DFT results

- Ag2ClBr in R-3m, -1.5% biaxial strain in the (0001) plane: PBE0@PBE theoretical Eg (direct) 2.836 eV
- CaTiO2S in P4/mmm: GW (G₀W₀@PBEsol) theoretical Eg (direct) 2.518 eV
- Cu2GaInO4 in No. 164: HSEsol theoretical Eg (direct) 2.946 eV
- HfO2 in P42/nmc, -3% biaxial strain in the (001) plane: TPSS theoretical Eg (direct) 4.862 eV [measured: unstrained HfO2 (monoclinic, P21/c): smallest direct gap 5.61 eV (powder, 300 K, diffuse reflectance)]
- BaPbZr2O6 in P4/mmm, +0.5% biaxial strain in the (001) plane: revPBE theoretical Eg (direct) 3.403 eV
- AgGaSe2 (AGSe) in No. 122, fixed AgGaS2 cell: DFT-PBE theoretical Eg (direct) 0.641 eV [measured: unstrained AgGaSe2 (I-42d): band gap 1.81 eV (298 K, direct)]
- Hf3ZrO8 in P-4m2: GW (G₀W₀@PBE) theoretical Eg (direct) 6.011 eV
- Ge2N2O in No. 36: DFT-HSE06 theoretical Eg (direct) 4.223 eV
- CaI6Pb2 in No. 156: HSE06@PBE theoretical Eg (direct) 2.976 eV
- InNbO4 (indium niobate) in No. 65: DFT-PBE theoretical Eg (direct) 2.098 eV
- Cd2MgS4Zn in No. 156, (0001) biaxial strain, ε = +1%: HSE06@PBE theoretical Eg (direct) 2.630 eV
- NaNbO7Se2 in No. 63: DFT-HSE06 theoretical Eg (direct) 3.615 eV